DFT results

r2SCAN predicts that C1 N1 Ti2 (P4/mmm) (at a temperature of 300 K) (remark: metallic, and in good metals electrons carry most of the heat; the lattice part leaves out scattering by electrons, so may be too high) has an electronic part of the thermal conductivity at 300 K derived from the electrical resistivity via the W–F law of 48 W/m·K, a lattice thermal conductivity of 36 W/m·K, an isotope-pure lattice thermal conductivity (LTC) of 39 W/m·K, a lattice thermal conductivity at a crystallite size of 100 nm of 21 W/m·K, a lattice thermal diffusivity of 12 mm²/s, a C$_V$ per unit volume of 2.99 MJ/(m³ K) and a heat-capacity-weighted phonon–phonon linewidth in per cent of frequency of 0.77.
r2SCAN predicts that orthorhombic stannous fluoride has a % change in a per 1% change in cell volume of 0.93, an axial strain ε$_b$ (%) at a volume strain of 1% of -0.39 and a % change in c per 1% change in cell volume of 0.46.
r2SCAN gives Cr2 N6 Sr5 (C2/c) (at a temperature of 300 K) a lattice thermal conductivity of 1.4 W/m·K, an isotope-pure lattice thermal conductivity (LTC) of 1.4 W/m·K, a lattice thermal conductivity at a crystallite size of 100 nm of 1.2 W/m·K, a lattice thermal diffusivity of 0.69 mm²/s, a C$_V$ per unit volume of 2.00 MJ/(m³ K) and a heat-capacity-weighted phonon–phonon linewidth in per cent of frequency of 2.6.
r2SCAN+U predicts that Mn1 O6 Sb1 Sr2 (I4/m) (remark: without LO-TO splitting) has a highest optical phonon frequency at Γ of 757 cm-1.
HSE06 with spin–orbit coupling gives free holes in Ca1 Mg1 S2 (R$\bar{3}$m) a Seebeck coefficient S at T = 900 K and doping concentration 1e+18 cm⁻³ of 704 μV K⁻¹, a Seebeck coefficient S at T = 900 K and doping concentration 1e+19 cm⁻³ of 506 μV K⁻¹, a Seebeck coefficient S at T = 900 K and doping concentration 1e+20 cm⁻³ of 316 μV K⁻¹ and a Seebeck coefficient S at T = 900 K and doping concentration 1e+21 cm⁻³ of 155 μV K⁻¹.
r2SCAN gives orthorhombic Nd$_2$TiO$_5$ (at a temperature of 300 K) a wavenumber below which modes carry 50% of the heat in a polycrystal with 100 nm grains of 74 cm-1 and a wavenumber below which modes carry 90% of the heat in a polycrystal with 100 nm grains of 260 cm-1.
r2SCAN gives Co3 Fe2 Ge1 (P$\bar{3}$m1) a site-resolved magnetic moment (Fe) of 3.14 μB.
r2SCAN predicts that Gd2 O6 W1 (P2$_1$2$_1$2$_1$) has a specific heat capacity at constant volume c$_V$ (T = 298 K) of 0.293 J/g·K.
r2SCAN and HSE06 gives Eu2MgH6 (P-3m1) (remark: has imaginary modes) a high-frequency dielectric constant ε$_∞$ of 5.51, a n of 2.35, a n$_{max}$ − n$_{min}$ of 0.080, a reflectivity below the band gap of 0.162, an electronic polarisability of 14.6 Å³ per formula unit and an ω$_{LO}$,max of 1258 cm-1.
r2SCAN gives Fe1 Mn5 (Cmmm) a wavenumber shift per unit pressure of the highest-lying mode of 5.2 cm-1/GPa, a Grüneisen parameter of the highest-frequency mode of 1.56, a minimum mode Grüneisen parameter γ$_{min}$ (ω ≥ 50 cm-1) of 0.7 and a bulk modulus B of 82 GPa.
r2SCAN predicts that ScAl3N4 (Cm) has a specific heat c at T = 300 K of 0.714 J/g·K.
r2SCAN predicts that Al2 Ni1 Yb1 (Cmcm) has a volume of 17.6 Å3/atom. Measurements on it find a volume of 17.04 Å³/atom (293 K, diffraction).
r2SCAN gives fluorite-type lutetium dihydride a phonon energy ħω below which 50% of the resistivity ρ(77 K) arises of 15 meV.
r2SCAN+rVV10 gives copper indium diselenide (CuInSe$_2$) (I$\bar{4}$2m) a maximum phonon wavenumber of 308 cm-1, a highest zone-centre LO frequency of 307 cm-1, a ⟨ω$_{ph}$⟩ of 137 cm-1, a Debye characteristic temperature from the first moment of the phonon spectrum of 263 K, a largest frequency gap in the phonon band structure of 71 cm-1 and a zero-point energy of 25.5 meV per atom. In experiments on CuInSe2 (I-42d), the Debye temperature is 243.7 K (polycrystal, from elastic constants, pulse-echo overlap sound velocities).
r2SCAN predicts that Nd3 O7 Re1 (Cmcm) has a formation energy of -3.08 eV per atom.
r2SCAN+U predicts that Ca2 O8 V3 (C2/m) (at a temperature of 600 K) has an a-axis phonon thermal conductivity κ$_{ph}$ of 2.9 W/m·K, a b-axis lattice thermal conductivity of 3.1 W/m·K and a lattice thermal conductivity along [001] of 3.5 W/m·K.